DFT results

SevenNet-l3i5 (machine-learned potential) predicts that orthorhombic Cd$_{3}$CSe [Pmmm, No. 47] (remark: without LO-TO splitting) has a top zone-centre optical mode of 620 cm-1.
PET-OMat-S (machine-learned potential) gives trigonal MnCo$_{2}$ [P-3m1, No. 164] (remark: without LO-TO splitting) a top zone-centre optical mode of 313 cm-1.
When unstrained SrF2 (fluorite, Fm-3m) is measured, the highest zone-centre phonon is 383 cm⁻¹ (300 K). r²SCAN gives cubic SrF2 [Fm-3m] (+1% biaxial strain in the (110) plane) (remark: without LO-TO splitting) a top zone-centre optical mode of 290 cm-1.
MACE-MPA-0+D3(BJ) (machine-learned potential) predicts that trigonal CdSc$_{2}$SnO$_{6}$ [P-3m1, No. 164] (remark: without LO-TO splitting) has a top zone-centre optical mode of 656 cm-1.
RPBE gives cubic HfTa$_{3}$C$_{4}$ [Pm-3m, No. 221] (remark: without LO-TO splitting) a top zone-centre optical mode of 638 cm-1.
In the lab, unstrained Sb2Te3 (rhombohedral, R-3m) shows a highest zone-centre phonon of 165 cm⁻¹ (Raman spectroscopy). PBE+D3(BJ) gives rhombohedral Sb$_{2}$Te$_{3}$ [R-3m, No. 166] (uniaxial [11-20] strain of +1.5%, laterally clamped) (remark: without LO-TO splitting) a top zone-centre optical mode of 165 cm-1.
Experiment gives unstrained K2SiF6 (Fm-3m) a highest zone-centre phonon of 740 cm⁻¹ (powder, infrared absorption in Nujol mull). LDA predicts that cubic K$_{2}$SiF$_{6}$ [Fm-3m, No. 225] (-0.5% (111) biaxial strain) (remark: without LO-TO splitting) has a top zone-centre optical mode of 748 cm-1.
LDA gives rhombohedral B$_{2}$NP [R3m, No. 160] ((0001) biaxial strain, ε$_{∥}$ = +2%, ε$_{⊥}$ = 0) (remark: without LO-TO splitting) a top zone-centre optical mode of 1009 cm-1.
GGA-PBE gives cubic Li$_{3}$Sb [Fm-3m, No. 225] (remark: without LO-TO splitting) a top zone-centre optical mode of 333 cm-1.
r²SCAN predicts that hexagonal HfAl [P-6m2, No. 187] (remark: without LO-TO splitting) has a top zone-centre optical mode of 305 cm-1.
GFN1-xTB (tight binding) predicts that cubic WS$_{3}$ [Pm-3m, No. 221] (+3% (001) biaxial strain) (remark: without LO-TO splitting) has a top zone-centre optical mode of 435 cm-1.
Experiment gives Ge0.25Si0.75 (diamond-type random alloy, Fd-3m) a highest zone-centre phonon of 502 cm⁻¹ (film, 300 K, Raman scattering). GGA-PBE predicts that rhombohedral ordered Ge$_{0.25}$Si$_{0.75}$ [R3m, No. 160] (+1% (0001) biaxial strain) (remark: without LO-TO splitting) has a top zone-centre optical mode of 471 cm-1.
GGA-PBE predicts that MgCdZn2O4 [Amm2] (+0.75% uniaxial strain along [010]) (remark: without LO-TO splitting) has a top zone-centre optical mode of 554 cm-1.
r²SCAN predicts that tetragonal ordered Ge$_{0.5}$Si$_{2.5}$N$_{4}$ [I-4, No. 82] (+3% (100) biaxial strain) (remark: without LO-TO splitting) has a top zone-centre optical mode of 922 cm-1.
GGA-PBE gives tetragonal Sr$_{4}$As$_{2}$O [I4/mmm, No. 139] (remark: without LO-TO splitting) a top zone-centre optical mode of 337 cm-1.
SevenNet-0 (machine-learned potential) gives orthorhombic HfSnZr$_{2}$O$_{6}$Te$_{2}$ [Fmm2, No. 42] (remark: without LO-TO splitting) a top zone-centre optical mode of 631 cm-1.
When CuSe (hexagonal CuSe, P63/mmc) is measured, the highest zone-centre phonon is 262 cm⁻¹ (powder, micro-Raman spectroscopy). GGA-PBE gives hexagonal CuSe [P6$_{3}$mc, No. 186] (remark: without LO-TO splitting) a top zone-centre optical mode of 213 cm-1.
MACE-MPA-0 (machine-learned potential) predicts that Fe2Co3Pd3 [Fmmm] (remark: without LO-TO splitting) has a top zone-centre optical mode of 250 cm-1.
LDA predicts that rhombohedral ordered Ga$_{0.5}$Al$_{0.5}$Sb [R3m, No. 160] (under uniaxial strain of -2.25% in the [0001] direction) (remark: without LO-TO splitting) has a top zone-centre optical mode of 334 cm-1.
Experimentally, unstrained PbTiO3 (tetragonal perovskite, P4mm) has a highest zone-centre phonon of 626.8 cm⁻¹ (ceramic, 300 K, unpolarised Raman). GGA-PBE gives tetragonal PbTiO3 [P4mm] (+0.75% uniaxial strain along [110]) (remark: without LO-TO splitting) a top zone-centre optical mode of 748 cm-1.
PBE+D3(BJ) gives rhombohedral ScSbSe$_{3}$ [R3m, No. 160] (remark: without LO-TO splitting) a top zone-centre optical mode of 269 cm-1.
PBE+D3(BJ) gives ZrSnS4 [P2/m] (+2% uniaxial strain along [001]) (remark: without LO-TO splitting) a top zone-centre optical mode of 323 cm-1.
LDA gives rock-salt HfN [Fm-3m, No. 225] (remark: without LO-TO splitting) a top zone-centre optical mode of 522 cm-1.
GGA-PBE gives FeAsCl [Pmn21] (remark: without LO-TO splitting) a top zone-centre optical mode of 366 cm-1.
SevenNet-l3i5 (machine-learned potential) gives trigonal Ag$_{2}$Cu$_{7}$Sn$_{2}$In [P3m1, No. 156] (remark: without LO-TO splitting) a top zone-centre optical mode of 176 cm-1.
PET-OMat-S (machine-learned potential) gives B2 AgMg [Pm-3m] (remark: without LO-TO splitting) a top zone-centre optical mode of 194 cm-1.
GFN1-xTB (tight binding) predicts that fluorite-type CoSi2 [Fm-3m] (-2% biaxial strain in the (001) plane) (remark: without LO-TO splitting) has a top zone-centre optical mode of 353 cm-1.
PET-OMat-S (machine-learned potential) predicts that monoclinic In$_{6}$As$_{5}$Sb [Cm, No. 8] (remark: without LO-TO splitting) has a top zone-centre optical mode of 208 cm-1.
When CdTe (F-43m) at ambient pressure is measured, the highest zone-centre phonon is 141 cm⁻¹ (Raman scattering). Stillinger-Weber (force field) predicts that wurtzite CdTe [P6$_{3}$mc, No. 186] (pressure: 1.5 GPa) (remark: without LO-TO splitting) has a top zone-centre optical mode of 210 cm-1.
LDA predicts that an ultrathin sheet of HfSSe (remark: without LO-TO splitting) has a top zone-centre optical mode of 314 cm-1.
EAM (force field) predicts that L12 PtNi$_{3}$ (lattice fixed to that of PtCu$_{3}$) (remark: without LO-TO splitting) has a top zone-centre optical mode of 270 cm-1.
r²SCAN predicts that B2 CoAl (remark: without LO-TO splitting) has a top zone-centre optical mode of 350 cm-1.